Calculated properties

DFT-r2SCAN predicts that Nb2SnKN5 (space group Pnma) (spin polarisation off) has a density of 4.80 g/cm³ and a cohesive energy of 5.24 eV/atom. r²SCAN+rVV10 predicts that MoInO6 (space group P-1) (remark: the magnetic order is undecided) has a largest atomic moment of 0.57 μB, a magnetisation of 0.05 T and a lead of parallel spins over the best other order of 0.0 meV per magnetic atom. DFT-r2SCAN gives ZrSi2N4 (space group P61) a density of 4.01 g/cm³, an energy above competing phases of 117 meV/atom and a cohesive energy of 6.22 eV/atom. r²SCAN+U predicts that WZnO3 (space group Fddd) has a shear modulus of 54 GPa and a Young's modulus of 147 GPa. DFT-r2SCAN predicts that SnCrSrAs2 (space group C2/m) has a calculated band gap of 0.00 eV. DFT-r2SCAN gives Al3VO7 (space group C2) a shear modulus of 105 GPa and a Young's modulus of 260 GPa. DFT-r2SCAN predicts that Al7Mn5Ca (space group Imm2) has a largest atomic moment of 3.87 μB, a magnetisation of 0.00 T, a size of the spin polarisation at Fermi level of 0.00 % and a lead of parallel spins over the best other order of -33.4 meV per magnetic atom. DFT-r2SCAN gives MgMn2CSb (space group P4/mmm) a largest atomic moment of 3.41 μB, a magnetisation of 0.00 T, a size of the spin polarisation at Fermi level of 0.00 % and a lead of parallel spins over the best other order of -173 meV per magnetic atom. DFT-r2SCAN predicts that Mo2Sc (space group P4/nmm) has a density of 7.23 g/cm³, a cohesive energy of 5.08 eV/atom and a states at Fermi level of 0.548 per eV per atom. DFT-r2SCAN predicts that GaTi7 (space group Fm-3m) has a density of 4.97 g/cm³, an energy above competing phases of 93 meV/atom, a cohesive energy of 4.53 eV/atom and a states at Fermi level of 1.11 per eV per atom. DFT-r2SCAN predicts that Y5C (space group C2/m) has a largest atomic moment of 0.38 μB, a magnetisation of 0.00 T, a size of the spin polarisation at Fermi level of 0.00 % and a lead of parallel spins over the best other order of -21 meV per magnetic atom. DFT-r2SCAN gives Cu2RuCa3 (space group P63/mcm) a formation energy of 0.05 eV per atom. DFT-r2SCAN predicts that Mn6Nb3ZrSi2 (space group P3m1) has a largest atomic moment of 2.65 μB, a magnetisation of 0.00 T and a size of the spin polarisation at Fermi level of 0.00 %. r²SCAN+rVV10 gives SnZn2SiN4 (space group P21/c) a magnetic moment of 0.00 μB per atom. r²SCAN+rVV10 predicts that Sn2MoO7 (space group Ibam) has a magnetic moment of 0.00 μB per atom. DFT-r2SCAN predicts that MnSiO4 (space group I41md) has a largest atomic moment of 2.41 μB, a magnetisation of 0.00 T and a lead of parallel spins over the best other order of -27 meV per magnetic atom. DFT-r2SCAN gives Co3Cu5 (space group R-3m) a bulk modulus of 181 GPa. DFT-r2SCAN gives Co2Fe3 (space group R-3m) a formation energy of -0.19 eV per atom. r²SCAN+U+rVV10 gives vanadium(III) iodide (space group P63/mcm) a volume of 35.9 Å³ per atom. DFT-HSE06 gives aragonite (calcium carbonate) a calculated least direct gap of 6.23 eV. DFT-r2SCAN gives Al8Fe3Mn (space group P42/mnm) a shear modulus of 114.8 GPa and a Young's modulus of 262 GPa. r²SCAN+U gives VAuCuO5 (space group C2/m) a density of 5.73 g/cm³. DFT-r2SCAN gives Al5Ga3Fe2 (space group P4/mmm) a magnetic moment of 0.00 μB per atom. r²SCAN+rVV10 predicts that Mn2Y2Te5 (space group Cm) has a formation energy of -1.17 eV per atom. DFT-r2SCAN gives Cu2Mn3 (space group I4/mmm) a bulk modulus of 109 GPa. DFT-r2SCAN gives the (21-31) surface plane of beta-tellurium(VI) oxide an ionization energy of 6.33 eV. r²SCAN+rVV10 gives Y6Sc3C2N6 (space group P-31m) (remark: the magnetic order is undecided) a largest atomic moment of 0.03 μB, a magnetisation of 0.05 T and a size of the spin polarisation at Fermi level of 10 %. r²SCAN+rVV10 predicts that LuLaTe3 (space group P21/m) has a density of 6.95 g/cm³, an energy above competing phases of 14 meV/atom and a cohesive energy of 4.98 eV/atom. In experiments on La2O3 (Ia-3), the volume is 18.62 Å³/atom (diffraction). DFT-r2SCAN predicts that hexagonal lanthanum sesquioxide (space group P-3m1) has a volume of 16.4 Å³ per atom. DFT-r2SCAN predicts that Lu2RuO5 (space group P21/c) (remark: the magnetic order is undecided) has a largest atomic moment of 1.10 μB, a magnetisation of 0.25 T and a lead of parallel spins over the best other order of -1 meV per magnetic atom. r²SCAN+rVV10 gives Ti2O7S (space group P2/c) a formation energy of -2.59 eV per atom. DFT-r2SCAN gives SnCdLu6O12 (space group R3) a volume of 13.4 Å³ per atom.